First-principles data

B19 IrMo (+2% strain along [010], no Poisson relaxation) was studied in SevenNet-0 (machine-learned potential), where its E_strain equals 7.425 meV atom⁻¹ and its σ_uniaxial (tensile > 0) equals 7.561 GPa. Within SevenNet-l3i5 (machine-learned potential), intermetallic Cu₆ZnBi (Pmm2) (+1% isotropic strain within the (010) plane) is found to have an E_strain of 0.921 meV atom⁻¹ and a ⟨σ∥⟩ (tension positive) of 1.011 GPa. Experimentally, NaNO3 (R-3c) has a volume of 12.50 Å³/atom (diffraction). nitratine (NaNO3) (R-3c) was studied in LDA, where its volume per atom equals 11.1 Å^3/atom. Within MACE-MPA-0 (machine-learned potential), intermetallic CuZr (Pm3̄m) (+1.6% strain along [110], no Poisson relaxation) is found to have an E_strain of 2.232 meV atom⁻¹ and a σ_uniaxial (tensile > 0) of 2.519 GPa. Within GFN1-xTB (tight binding), B₂NP (P3m1) is found to have a harmonic average of the effective mass of holes over crystal directions of 0.366 m₀, a Hill-averaged shear modulus GH of 174.3 GPa, an E_Hill of 412.8 GPa, a stiffness matrix element C11 of 435.3 GPa and a stiffness matrix element C12 of 85.16 GPa. Within PBE+D3(BJ), zirconium trichloride (ZrCl₃) (P6₃/mcm) (+1.5% strain along [11̄00], no Poisson relaxation) is found to have a mean nearest-neighbour distance of 2.545 angstrom, a shortest Zr–neighbor distance in the first coordination shell of 2.544 angstrom and a longest center-to-vertex distance in the Zr coordination polyhedron of 2.546 angstrom. Within PBE, CGa₂O (P3m1) (at a pressure of 10 GPa) is found to have a volume per atom of 12.0 Å^3/atom. AlAs₃Ga₃Sb (Pmm2) was studied in r2SCAN, where its volume per atom equals 24.3 Å^3/atom. AsIn₈Sb₇ (Fmm2) was studied in PET-OMat-S (machine-learned potential), where its formation enthalpy equals -0.12 eV atom⁻¹. Within WC, rubidium potassium chloride (Rb₂K₃Cl₅) (C2/m) (remark: doubtful) is found to have a harmonic average of the effective mass of holes over crystal directions of 1.311 m₀. indium aluminum gallium nitride (In₃AlGa₂N₆) (P31m) (under uniaxial strain of -1.5% in the [0001] direction) was studied in MACE-MPA-0 (machine-learned potential), where its E_strain equals 2.481 meV atom⁻¹ and its σ_uniaxial (tensile > 0) equals -3.861 GPa. Within PBE+rVV10L, W3ReS4Se4 (P3m1) is found to have a density of states within about 0.4 eV of the Fermi energy of 0.249 states/eV per atom. Within LDA, Ga₂SeTe (R3m) (-3.6% isotropic strain within the (0001) plane) is found to have a volume per atom of 24.9 Å^3/atom. cesium lead iodide dibromide (CsPbIBr₂) (P4/mmm) was studied in r2SCAN, where its formation enthalpy equals -1.49 eV atom⁻¹. Within SevenNet-l3i5 (machine-learned potential), HfZr2RuN2 (Amm2) is found to have a formation enthalpy of -0.90 eV atom⁻¹. As measured, Ti3AlC2 (P63/mmc) has a density of 4.2 g/cm³ (312 MAX phase) and a = 3.07, c = 18.57 Å (MAX phase). α-titanium aluminum carbide 312 was studied in r2SCAN, where its ρ_calc equals 4.243 g cm⁻³, its mean nearest-neighbour distance equals 2.232 angstrom, its cell parameter a equals 3.072 angstrom, its c-axis length equals 18.64 angstrom and its average distance from the Ti site to its first coordination shell equals 2.136 angstrom. Within PBEsol, Ti2Ga2SnGe (P4mm) (+1% uniaxial strain along [110]) is found to have a density of states within about 0.2 eV of the Fermi energy of 0.668 states/eV per atom, an E_strain of 0.910 meV atom⁻¹ and a σ_uniaxial (tensile > 0) of 1.482 GPa. Within r2SCAN, indium aluminum nitride (In₅AlN₆) (P4̄m2) (+2.25% isotropic strain within the (001) plane) is found to have a volume per atom of 14.8 Å^3/atom. scandium gallium aluminum nitride (ScGa₂AlN₄) (P4̄2m) was studied in PBE, where its ρ_calc equals 4.554 g cm⁻³, its mean nearest-neighbour distance equals 1.958 angstrom, its cell parameter a equals 4.625 angstrom, its c-axis length equals 4.558 angstrom and its ⟨dNN⟩ (Sc site, 4-fold coordination) equals 2.073 angstrom. intermetallic Tm₉Mn₆CoIn₁₄ (Fm3̄m) was studied in PBE, where its formation enthalpy equals -0.14 eV atom⁻¹. SbBO3 (P21/m) was studied in PBE, where its ⟨dNN⟩ (Sb site, 12-fold coordination) equals 2.935 angstrom. GeO₄Sn (F4̄3m) was studied in HSE06, where its computed min. direct gap equals 3.682 eV. Within PBE, hafnium titanate (HfTiO₄) (I4̄m2) is found to have a volume per atom of 13.1 Å^3/atom. Within PBEsol, intermetallic Ru₄IrNi₃ (Fmm2) (-3% isotropic strain within the (010) plane) is found to have a longest center-to-vertex distance in the Ir coordination polyhedron of 2.606 angstrom and an ε⊥ (normal to the (010) plane) of 2.561 %.